Simulation summary

Y2Hf2O7 (space group C2/m, #12) by TM (remark: doubtful: it includes the strain energy of another functional's geometry) => enthalpy of formation -3.54 eV per atom
MnIn2 (space group P4/mmm) by r2SCAN => D(E) averaged from about 0.4 eV below to about 0.4 eV above EF 0.502 states/eV per atom, spin polarisation in the vicinity of the Fermi level -17.64 %, highest phonon frequency at q = 0 for the cell used in the calculation 220.8 cm^-1, largest atomic spin magnetic moment 3.760 μ_B
NbIrCo2 (space group P4/mmm, #123), +1.6% biaxial strain in (110), no Poisson relaxation by r2SCAN (remark: without LO-TO splitting) => highest phonon wavenumber at q = 0 (without LO–TO splitting) 222 cm^-1
PbZnSeTe (space group P3m1, #156) by PET-OMat-S (machine-learned potential) => enthalpy of formation -0.40 eV per atom
Ag2ZnSiS4 (space group Pmn21) by PBEsol => electron effective mass m* 0.19 m_e
BaRu (space group P6_3/mmc, #194) by r2SCAN => ρ0λ along c 4.696 10⁻¹⁶ Ω m²
Hf5Se (space group C2/m, #12) by PBEsol => lowest ω_opt(Γ) (< 0 if imaginary) 55.21 cm^-1
HfNb4Mo (space group Amm2, #38) by r²SCAN+D3(BJ)-ATM => D(E) averaged from about 0.4 eV below to about 0.4 eV above EF 1.117 states/eV per atom, mixing energy relative to Hf5Mo and Nb5Mo in the Cmmm structure 38.70 meV atom⁻¹
PtNiSi (space group P42/mmc) by HSE06 => enthalpy of formation -0.62 eV per atom
MgTaCo2 (space group P4/mmm, #123) by PBEsol (remark: without LO-TO splitting) => highest phonon wavenumber at q = 0 (without LO–TO splitting) 312 cm^-1
Ba2LaZrO6 (space group C2/m, #12), at p = 4 GPa by r2SCAN => longest Zr bond length in the first coordination shell 2.091 Å, volume change -3.398 %
Heusler ZrAu2In (space group Fm-3m, #225) by AM05 => volume per atom 18.9 Å³ per atom; vs lab value: volume = 19.05 Å³/atom (diffraction)
GeSb2Te4 (space group R3m, #160) by LDA => volume per atom 30.3 Å³ per atom
SiO2 (space group C2, #5), (010) in-plane biaxial strain of -1.6% by PBEsol => volume per atom 14.9 Å³ per atom; vs lab value: unstrained SiO2 (P3221): volume = 12.58 Å³/atom (298 K, diffraction)
Ba2Y2Li3Ag (space group I4mm, #107) by SevenNet-l3i5 (machine-learned potential) (remark: doubtful: it relaxed to a cell whose proportions differ from the given one's by over 8%) => vt (polycrystal) 1.323 km/s, Debye characteristic temperature from elastic data 139.1 K
ScInBiO2 (space group I4mm, #107) by rMS-RPBEl => D(E) averaged from about 0.2 eV below to about 0.2 eV above EF 0.220 states/eV per atom